Calculated properties

cubic perovskite BaTiO3 by PBE => atomic volume 13.1 Å³ per atom; vs lab value: volume 12.86 Å³/atom (diffraction)
ordered SrTi0.5Zr0.5O3 in P4/mmm, #123, under 2 GPa by rigid-ion Morse (force field) => atomic volume 13.1 Å³ per atom
TaWMo2 intermetallic in P2/m, #10, biaxial ε∥ = -1%, (001) plane by PBE => atomic volume 16.2 Å³ per atom
GdAgTi2O6 in Pmc21 by PBE+U => atomic volume 11.8 Å³ per atom